| crystal | space group | theory | calculated band-gap energy [eV] | experiment |
|---|---|---|---|---|
| Re2MoCs4O12 | I-42d | DFT (r2SCAN) | 3.9 | - |
| Tl2CdSe2 | Ibam | r²SCAN+rVV10 | 1.1 | - |
| V2ZrO6F2 | C2/m | r²SCAN+rVV10 | 3.0 | - |
| AlPSe4 | I222 | hybrid DFT (HSE06) | 2.2 | - |
| Ruddlesden-Popper SnSr2O4 | I4/mmm | r²SCAN+rVV10 | 3.6 | SnSr2O4 (Cmce): optical gap 4.6 eV (roughly, at an unstated temperature, by optical absorption) |
| SnK2Te3 | Cmc2_1 | r²SCAN+rVV10 | 0.2 | - |
| Rb2NO2Cl | Pmc2_1 | HSE06+D3 | 4.3 | - |
| cubic double perovskite TaAlSr2O6 | - | DD-r²SCANH with spin-orbit coupling | 6.2 | - |